{"compound": "trigonal indium(III) oxide", "space_group": "#164", "experiment": "In2O3 (cubic, Ia-3): band gap 2.8 eV", "method": "GGA-PBE", "theoretical smallest direct gap [eV]": 0.539}
{"compound": "beta-Si3N4", "space_group": "P63/m", "system": "started as P63/m", "experiment": "Si3N4 (γ, spinel, Fd-3m): band gap 5.05 eV (direct)", "method": "rSCAN", "theoretical smallest direct gap [eV]": 5.130}
{"compound": "TiGeO4", "space_group": "Cmmm", "system": "+0.5% biaxial strain in the (010) plane", "method": "GGA-PBE", "theoretical smallest direct gap [eV]": 1.284}
{"compound": "cubic BTO", "system": "under biaxial strain of -1% in the (111) plane", "experiment": "unstrained BaTiO3 (Pm-3m): band gap 3.41 eV (thermal gap from high-temperature equilibrium conductivity (above 600 C), conductivity minimum vs PO2)", "method": "GW (G₀W₀@PBE)", "theoretical smallest direct gap [eV]": 3.131}
{"compound": "high quartz (silicon dioxide)", "system": "[11-20] axis strained uniaxially by +1%", "experiment": "unstrained SiO2 (P42/mnm): optical gap 8.75 eV (single crystal, 290 K, optical absorption threshold)", "method": "PBE0@PBE", "theoretical smallest direct gap [eV]": 8.340}
{"compound": "cubic BeY3PS4", "space_group": "#215", "method": "HSE", "theoretical smallest direct gap [eV]": 2.501}
{"compound": "orthorhombic BST50", "space_group": "#38", "system": "[100] axis strained uniaxially by -1%", "experiment": "BaSrTi2O6 (alloy, Pm-3m): smallest direct gap 3.96 eV (film, optical transmittance)", "method": "GGA-PBEsol", "theoretical smallest direct gap [eV]": 2.384}
{"compound": "cotunnite-type barium hydride", "method": "PBE0@PBE", "theoretical smallest direct gap [eV]": 5.101}
{"compound": "molybdenum disulphide", "system": "nanosheet, uniaxial strain of +0.5% in the sheet plane, transverse to the shortest primitive vector", "method": "SCAN", "theoretical smallest direct gap [eV]": 1.745}
{"compound": "ordered W0.5Mo0.5Te2", "system": "nanosheet", "method": "GGA-PBE", "theoretical smallest direct gap [eV]": 1.040}
{"compound": "In3Ga5N8", "space_group": "Pm", "system": "+0.5% biaxial strain in the (001) plane", "method": "HSE06@PBE", "theoretical smallest direct gap [eV]": 1.871}
{"compound": "delafossite CuRhO2", "space_group": "#166", "method": "SCAN", "theoretical smallest direct gap [eV]": 1.629}
{"compound": "tetragonal HfZr2TiO8", "space_group": "#115", "method": "GGA-PBE", "theoretical smallest direct gap [eV]": 2.373}
{"compound": "NaBiTi2O6", "space_group": "P4mm", "experiment": "NaBiTi2O6 (alloy, R3c): band gap 3.26 eV (diffuse reflectance)", "method": "HSE", "theoretical smallest direct gap [eV]": 4.103}
{"compound": "wurtzite indium(III) arsenide", "space_group": "#186", "experiment": "InAs (wurtzite, P63mc): band gap 0.44 eV (nanostructure, 300 K, polarized photocurrent spectroscopy)", "method": "r²SCAN", "remark": "doubtful: the gap is so narrow that the bands may be crossed or inverted", "theoretical smallest direct gap [eV]": 0.136}
{"compound": "orthorhombic indium monosulfide", "space_group": "#58", "system": "+1.5% shear, axes [100] and [001]", "experiment": "unstrained InS (Pnnm): smallest direct gap 2.45 eV (single crystal, 290 K, electroreflectance)", "method": "PW91", "theoretical smallest direct gap [eV]": 1.574}
{"compound": "rhombohedral KAgBrI", "space_group": "#160", "method": "PBE+D3(BJ)", "theoretical smallest direct gap [eV]": 2.437}
{"compound": "monoclinic ordered Cd0.5Zn0.5Cl2", "space_group": "#12", "system": "+4.5% shear, axes [010] and [001]", "method": "optB86b-vdW", "theoretical smallest direct gap [eV]": 3.728}
{"compound": "monoclinic MgHfSi2O7", "space_group": "#5", "system": "under biaxial strain of +2.4% in the (010) plane", "method": "r2SCAN+D3(BJ)-ATM", "theoretical smallest direct gap [eV]": 5.645}
{"compound": "trigonal Se", "space_group": "P3221", "system": "+2% uniaxial strain along [0001], other dimensions held", "experiment": "unstrained Se (P3221): smallest direct gap 1.95 eV (at an unstated temperature)", "method": "r2SCAN+rVV10", "remark": "doubtful: it relaxed to a cell whose proportions differ from the given one's by over 8%", "theoretical smallest direct gap [eV]": 0.985}
{"compound": "Zn4S3Se", "space_group": "P3m1", "system": "at 3 GPa", "method": "WC", "theoretical smallest direct gap [eV]": 1.632}
{"compound": "cubic cesium lead trifluoride", "method": "HSE06@PBE", "theoretical smallest direct gap [eV]": 3.664}
{"compound": "trigonal CdZnSSe", "space_group": "#156", "system": "under biaxial strain of -3% in the (0001) plane", "experiment": "Cd0.5Zn0.5S0.5Se0.5 (wurtzite, P63mc): band gap 2.45 eV (film, 300 K, optical transmission)", "method": "HSE06@PBE", "theoretical smallest direct gap [eV]": 1.134}
{"compound": "trigonal MgCdZnS3", "space_group": "#156", "method": "PW91", "theoretical smallest direct gap [eV]": 1.328}
{"compound": "orthorhombic GeSi5", "space_group": "#51", "method": "HSEsol", "theoretical smallest direct gap [eV]": 1.269}
{"compound": "quartz-type germania", "experiment": "band gap 6.6 eV (hexagonal, quartz type)", "method": "HSE", "theoretical smallest direct gap [eV]": 5.393}
{"compound": "Li2TaNbO6", "space_group": "R3", "system": "-1.2% uniaxial strain along [11-20]", "method": "GGA-PBEsol", "theoretical smallest direct gap [eV]": 3.494}
{"compound": "monoclinic Mg5ZnO6", "space_group": "#10", "method": "HSE06@PBE", "theoretical smallest direct gap [eV]": 5.431}
{"compound": "BiSbSeTe2", "system": "nanosheet, in-plane strain: +2%, biaxial", "method": "HSEsol", "theoretical smallest direct gap [eV]": 1.355}
{"compound": "monoclinic YInN2", "space_group": "#11", "system": "+3% biaxial (010) strain at constant perpendicular cell length", "method": "HSE06@PBE", "theoretical smallest direct gap [eV]": 1.162}
{"compound": "indium(III) phosphide", "experiment": "band gap 1.35 eV (cubic (-43m))", "method": "GW (G₀W₀@PBE)", "theoretical smallest direct gap [eV]": 1.288}
{"compound": "GaAl5As6", "space_group": "Pmm2", "method": "PBE0", "theoretical smallest direct gap [eV]": 2.749}